When hexagonal GST-147 ((0001) plane strained biaxially by -1%) is calculated with LDA, the average volume per atom is 30.0 Å^3/atom.

Experiment gives Au2Ga (Cmc21) a volume of 16.81 Å³/atom (diffraction). We ran LAK on Au₂Ga (I4/mmm, No. 139) and found that its average volume per atom is 18.5 Å^3/atom.

In experiments on unstrained BaNiF4 (Cmc21), the volume is 14.59 Å³/atom (296 K, diffraction). When BaNiF4 (Cmc21) (+0.75% uniaxial strain along [100]) is calculated with PBEsol, the average volume per atom is 14.3 Å^3/atom.

We ran GFN1-xTB (tight binding) on W₄S₃Se₄Te (Cm, No. 8) (uniaxial strain ∥ [010]: +1.6%) (remark: doubtful: it relaxed to a cell whose proportions differ from the given one's by over 8%) and found that its average volume per atom is 18.4 Å^3/atom.

We ran PBEsol on SrNb₂C₂ (P2/m, No. 10) ((001) plane strained biaxially by -1%) and found that its average volume per atom is 16.8 Å^3/atom.

We ran PBE on YPt₂CdP (P4/nmm, No. 129) and found that its average volume per atom is 19.8 Å^3/atom.

We ran PBE on Sc2AlN3 (I4/mmm) and found that its average volume per atom is 10.7 Å^3/atom.

When TaCr₅N₆ (P6̄m2, No. 187) (at 6 gigapascals) is calculated with PBE, the average volume per atom is 8.5 Å^3/atom.